DFT results

As measured, unstrained CuSe (klockmannite, P63/mmc) has a density of 6.12 g/cm³ (calculated from X-ray cell). As measured, unstrained CuSe (α, klockmannite, P63/mmc) has a = 3.939, c = 17.25 Å (sub-cell, X-ray diffraction). klockmannite CuSe (space group P63/mmc) (+2.4% uniaxial strain along [0001]) was studied in PBEsol, where its lattice constant a equals 3.956 Å, its c-axis lattice parameter equals 17.62 Å, its density equals 5.946 g/cc, its mean NN distance equals 2.355 Å, its shortest Cu–neighbor distance in the first coordination shell equals 2.284 Å and its maximum first-shell bond length around copper equals 2.483 Å.
In the lab, SrFCl (P4/nmm) shows a = 4.126, c = 6.958 Å (diffraction). Within PBEsol, matlockite-type SrFCl is found to have a lattice constant a of 4.092 Å, a c-axis lattice parameter of 6.916 Å, a density of 4.075 g/cc, a mean NN distance of 2.669 Å, a shortest F–neighbor distance in the first coordination shell of 2.477 Å and a maximum first-shell bond length around fluorine of 2.477 Å.
Within PBE, a two-dimensional structure of VMoSe4 is found to have a lattice constant a of 3.310 Å, a b of 5.780 Å, a mean NN distance of 2.511 Å and a thickness d from the bottommost to the topmost atom of 3.299 Å.
Within PBE, trigonal NaLiS2 (space group No. 156) is found to have a lattice constant a of 4.227 Å, a c-axis lattice parameter of 20.54 Å, a density of 1.966 g/cc and a mean NN distance of 2.456 Å.